First-principles data

## Co1 Mo1 Ru2 in P-6m2
HSE06 results
remark: doubtful: the run may have ended in a false, metastable or unconverged electronic or spin state
largest spin moment on one atom: 2.238 μB

## Co1 F6 In1 in R-3
r2SCAN results
largest spin moment on one atom: 3.215 μB

## CrHfCN in P3m1
HSE06 results
largest spin moment on one atom: 2.698 μB

## Sn1 Te8 Ti4 in I-4m2
HSE03 results
largest spin moment on one atom: 0.909 μB

## Fe2 O7 P2 in C2/m, (010) facet, 8.0 Å thick
r2SCAN+rVV10 results
largest spin moment on one atom: 3.450 μB

## F6 V1 Zr1 in I4/mmm
PBEsol results
largest spin moment on one atom: 2.535 μB

## Ba1 Mn1 O6 Pt1 in P312, (11-20) facet, 5.1 Å thick
r2SCAN+rVV10 results
largest spin moment on one atom: 1.585 μB

## Cl6 Li1 Rb2 Ti1 in P-3m1
r2SCAN results
largest spin moment on one atom: 0.860 μB

## Cr1 F5 in C2/c
r2SCAN-L results
largest spin moment on one atom: 0.965 μB

## rutile GeO<sub>2</sub> in P4<sub>2</sub>/mnm, ruthenium incorporated on the germanium sublattice, site fraction 1/16
r2SCAN results
remark: doubtful
largest spin moment on one atom: 1.246 μB

## Cu1 O8 P2 Sr2 in C2/m, (001) facet, 18.8 Å thick
r2SCAN results
remark: not the ground state
largest spin moment on one atom: 0.700 μB

## O5 Si1 Sr3 in P4/ncc, iridium incorporated on the strontium sublattice (6-fold site), site fraction 1/12
PBEsol results
remark: doubtful: differences from other cells or methods may come from unequal k-meshes, smearings or other settings
largest spin moment on one atom: 0.571 μB

## Mg2MnSe3 in Imm2, (100) surface, 6.3 Å film
optPBE-vdW results
remark: not the ground state
largest spin moment on one atom: 4.283 μB

## F3 Ni1, thin (11-20)-oriented layer, thickness of about 10 Å, with substitution of the outermost F by H
HSE06 results
largest spin moment on one atom: 1.078 μB

## Br2 Cr1 in P4<sub>2</sub>/mnm, (001) facet, 3.7 Å thick
PBEsol results
largest spin moment on one atom: 3.626 μB

## F6 Fe1 Y1 in Fm-3m
TASK results
largest spin moment on one atom: 4.410 μB

## Ag1 Cu5 Ni1 in R3m, (11-20) facet, 3.9 Å thick
PBEsol results
largest spin moment on one atom: 0.632 μB

## F6 Ga1 V1 in P-1
WC results
largest spin moment on one atom: 1.817 μB

## Mg1 O3 V1 in Cmcm, (110) facet, 4.7 Å thick
PBEsol results
largest spin moment on one atom: 0.568 μB

## tavorite-type LiCoSO<sub>4</sub>F
r2SCAN results
largest spin moment on one atom: 2.669 μB

## CaGa4O7 in C2/c, Mo substituting for Ga (site 2 of 2), 1 in 16
LC-ωPBE results
remark: doubtful: differences from other cells or methods may come from unequal k-meshes, smearings or other settings
largest spin moment on one atom: 0.626 μB

## langasite-type Ba<sub>3</sub>Fe<sub>3</sub>Si<sub>2</sub>NbO<sub>14</sub>
PBEsol results
remark: not the ground state
largest spin moment on one atom: 3.683 μB
measured: ordered moment = 4.04 μB (for Fe, at 1.5 K, by neutron diffraction, on a powder)

## Mg3 O8 V2 in Cmce, chromium incorporated on the magnesium sublattice (site 1 of 2), site fraction 1/6
r2SCAN+rVV10 results
remark: doubtful: differences from other cells or methods may come from unequal k-meshes, smearings or other settings
largest spin moment on one atom: 2.761 μB

## Bi2 Ce1 Li3 in P-3m1
PBEsol+SOC results
largest spin moment on one atom: 0.855 μB
largest orbital moment on one atom, in size: 0.737 μB

## B1 Cr1 O4 in I-4
r2SCAN+rVV10 results
largest spin moment on one atom: 1.008 μB

## Ca1 F6 Mn1 in C2/m
PBEsol results
largest spin moment on one atom: 2.473 μB

## BaAuNiF6 in C2
B3LYP results
largest spin moment on one atom: 1.768 μB

## Se8 Ta1 V2 W1 in Imm2
HSEsol results
largest spin moment on one atom: 1.258 μB

## Ba1 Cr1 O4 Sr1 in P2<sub>1</sub>/m, (100) facet, 11.1 Å thick
HSEsol results
largest spin moment on one atom: 1.596 μB

## Co3 Cs2 S4 in C2/m
r2SCAN results
largest spin moment on one atom: 2.465 μB

## NbV3Se8 in Imm2
HSE12s results
largest spin moment on one atom: 1.862 μB

## CeNbO4 in I41/a, (001) surface, 11.2 Å film
r2SCAN results
largest spin moment on one atom: 0.973 μB